Calculated properties

Within r2SCAN, AgInSe2 (space group #84) (uniaxial strain ε = +1% along [100]) is found to have an electron effective mass of 0.41 electron masses.
Within mBEEF, Hf3Zr3PdSb2 (space group P-62m) is found to have a density of states within about 0.2 eV of the Fermi level of 0.650 states/eV per atom.
CO2 phase III was studied in BEEF-vdW, where its lowest optical phonon at the zone centre (negative if imaginary) equals 55.96 cm⁻¹.
Measurements on CaNiN (P42/mmc) find a volume of 14.98 Å³/atom (diffraction). Within r2SCAN+rVV10, CaNiN (space group #131) is found to have a volume of 14.5 Å³ per atom.